Calculated properties

PBEsol run on V2Ru3Ir3 (R-3m), 1 + 1 superlattice finished: density of states within about 0.4 eV of the Fermi level = 0.824 states/eV per atom, shear modulus (Hill average) = 186.0 GPa, Young's modulus (Hill average) = 470.4 GPa, Poisson's ratio (Hill average) = 0.264, longitudinal speed of sound in a polycrystal = 6.191 km/s, transverse speed of sound in a polycrystal = 3.504 km/s
TM run on CdHgSe2 (P4/mmm), 1 + 1 superlattice finished: density of states within about 0.4 eV of the Fermi level = 0.307 states/eV per atom
PBEsol+SOC run on CeAuGe (P63mc, no. 186) finished: density of states within about 0.4 eV of the Fermi level = 2.558 states/eV per atom, largest spin moment on one atom = 0.762 μB, largest orbital moment on one atom, in size = 0.569 μB; vs expt.: ordered moment = 1.05 μB (for Ce, 1.5 K, neutron powder diffraction)
LDA run on Ge2Po2TeS (Pm, no. 6), 1/1 SL finished: density of states within about 0.4 eV of the Fermi level = 0.324 states/eV per atom
vdW-DF2 run on Ti2CoRhCu2 (Amm2, no. 38), 1/1 SL finished: density of states within about 0.4 eV of the Fermi level = 0.572 states/eV per atom
PBEsol run on GdNiSn (P63/mmc, no. 194) finished: density of states within about 0.4 eV of the Fermi level = 0.717 states/eV per atom, spin polarisation near the Fermi level = -2.68 %, largest spin moment on one atom = 6.790 μB
rev-vdW-DF2 run on Sn4S4Se3Te (P3m1, no. 156) finished: density of states within about 0.4 eV of the Fermi level = 0.213 states/eV per atom
LDA (VWN) run on TiAg (Pmma, no. 51) finished: density of states within about 0.4 eV of the Fermi level = 1.355 states/eV per atom, spin polarisation near the Fermi level = -1.08 %
PBEsol run on Sr2Au (Fm-3m, no. 225) finished: density of states within about 0.4 eV of the Fermi level = 0.937 states/eV per atom
LDA run on MnRuP4 (P2/m, no. 10) finished: density of states within about 0.4 eV of the Fermi level = 0.436 states/eV per atom, spin polarisation near the Fermi level = -46.45 %, largest spin moment on one atom = 0.961 μB
HSE06 run on Ge2SnPbC2 (Imm2, no. 44), 1/1 SL (remark: doubtful: the cells may differ in a second way, such as a distortion that only some of them made, so their differences needn't come from the stated change) finished: density of states within about 0.4 eV of the Fermi level = 0.202 states/eV per atom
HSE06 run on ScCoBC (Pmm2, no. 25), 2/2 SL finished: density of states within about 0.4 eV of the Fermi level = 0.323 states/eV per atom